Calculated properties

1. HgPbSSe (P2/m), P = 4.5 GPa: PET-MAD-S 1.6 (machine-learned potential) volume 23.6 Å³/atom
2. Zr4RuAlC2 (P-6m2), at 4 GPa: r²SCAN volume 16.1 Å³/atom
3. Ti3Nb2V2N7 (R3m), (0001) biaxial strain, ε = +2.25%: GGA-PBEsol volume 9.6 Å³/atom
4. C6H9BF3NO (P2_1/c): vdW-DF-C09 volume 8.4 Å³/atom [lab value: volume 9.22 Å³/atom (98 K, diffraction)]
5. CaLaAl4 (F-43m): HSE06 volume 22.1 Å³/atom
6. H2CdF4 (C2/m): r2SCAN+D3(BJ) (remark: doubtful) volume 10.5 Å³/atom
7. ordered Mg0.25Zn0.75O (Pm), +1.5% uniaxial deformation along [001]: GGA-PBEsol volume 11.9 Å³/atom
8. Hf5TiC2N4 (C2/m): r²SCAN volume 11.5 Å³/atom
9. NiCu6 (C2/m): HSE12 volume 11.7 Å³/atom
10. C3H6NSb (C2/c), at 4 GPa: HSE06+D3(BJ) volume 9.4 Å³/atom [lab value: C3H6NSb (C2/c) at ambient pressure: volume 12.48 Å³/atom (173 K, diffraction)]
11. Ti2TaRu3 (Cmmm): GGA-PBEsol volume 14.6 Å³/atom
12. LiCoC4O4 (P-43m): GGA-PBEsol volume 17.4 Å³/atom
13. anti-CdI2-type dititanium oxide (P-3m1): PET-OMat-S (machine-learned potential) volume 12.3 Å³/atom
14. ordered In0.5Al0.5Sb (P-4m2), P = 2 GPa: r²SCAN volume 31.0 Å³/atom
15. La2AgGa (Fm-3m): optB86b-vdW volume 26.8 Å³/atom
16. Sr4Sb2S (I4/mmm): AM05 volume 36.0 Å³/atom
17. PdNiAu6 (I4/mmm), -1% biaxial strain in the (001) plane: r²SCAN volume 16.3 Å³/atom
18. Rb2Na3Br5 (C2/m): PET-OMat-S+D3(BJ) (machine-learned potential) volume 32.0 Å³/atom
19. paramelaconite (Cu4O3), +0.75% uniaxial deformation along [100]: MACE-MPA-0 (machine-learned potential) volume 12.4 Å³/atom [lab value: unstrained Cu4O3 (I41/amd): volume 12.09 Å³/atom (diffraction)]
20. ScGaGe (Cmcm): r2SCAN+rVV10 volume 17.9 Å³/atom
21. CdGa2HfO6 (P-6m2): mBEEF (remark: doubtful: the cell isn't fully relaxed) volume 12.9 Å³/atom
22. GaAlSTeSe (P1), (100) biaxial strain, ε = -0.5%: r²SCAN volume 26.6 Å³/atom
23. BaAg2O2 (I4_1/amd): GGA-PBEsol volume 18.1 Å³/atom
24. Y4IrTe3 (Cmmm): r²SCAN volume 28.7 Å³/atom